1. Tl2Cu2SnS4 [C222]: HSEsol ΔEf -0.32 eV atom⁻¹
2. Sc3Pb2 [P4/mbm]: a learned potential, on a structure that the potential relaxed and DFT didn't MLIP-relaxed volume (no DFT relaxation) 24.20 Å³ per atom, ΔEf with both energy and relaxation from an ML potential instead of DFT -0.457 eV atom⁻¹, MLP-predicted formation energy with respect to competing phases for a structure relaxed by the MLP only, without DFT 115 meV/atom
3. Cd2RuH6 [Fm-3m, No. 225]: r2SCANh theoretical direct gap Eg^dir 4.05 eV, mass per unit volume 6.82 g/cm³
4. MoZr2O6 [P-1, No. 2]: r2SCAN+rVV10 mass per unit volume 5.69 g/cm³, energy relative to competing phases 147 meV/atom, cohesion energy 7.00 eV atom⁻¹
5. strontium diiodide (SrI2) [Fm-3m, No. 225]: r2SCANh total magnetic moment per atom 0.00 μ_B/atom
6. Ba3WB2O9 [P1]: DFT (r2SCAN) total magnetic moment per atom 0.00 μ_B/atom
7. Au2Ga3Sn [Pn-3m]: DFT (r2SCAN) mass per unit volume 9.67 g/cm³, energy relative to competing phases 42 meV/atom, cohesion energy 3.25 eV atom⁻¹, D(EF) 0.28 per eV per atom
8. Li2KP [Fm-3m, No. 225]: derived from G0W0 with the Wannier-Mott model (from r2SCAN) theoretical absolute deviation of the optical gap from 3.1 eV 0.29 eV
9. K2SnN6H12 [R-3, No. 148]: DFT (r2SCAN) theoretical direct gap Eg^dir 2.95 eV
10. Ni4ScLu [F-43m, No. 216]: DFT (r2SCAN) mass per unit volume 9.09 g/cm³, energy relative to competing phases 2 meV/atom, cohesion energy 4.97 eV atom⁻¹, D(EF) 0.59 per eV per atom
11. Ag2BaS2 [I4/mmm, No. 139]: DFT (r2SCAN) atomic volume 22.8 Å³ per atom; vs measured: Ag2BaS2 (P-3m1): volume 23.97 Å³/atom (diffraction)
12. Al4InCoSc [P4/mmm, No. 123]: DFT (r2SCAN) mass per unit volume 4.60 g/cm³, energy relative to competing phases 32 meV/atom, cohesion energy 4.07 eV atom⁻¹, D(EF) 0.28 per eV per atom
13. Au2CuCsS2 [Cmcm, No. 63]: r2SCAN+rVV10 mass per unit volume 6.86 g/cm³, energy relative to competing phases 67 meV/atom
14. Yb2PI [R-3m, No. 166]: DFT (r2SCAN) modulus of rigidity 29.7 GPa, modulus of elasticity 71 GPa
15. AgBrCl [C2/m]: HSEsol atomic volume 24.6 Å³ per atom
16. Sc3Hg2K3O8 [P-1, No. 2]: DFT (r2SCAN) modulus of rigidity 29 GPa, modulus of elasticity 75 GPa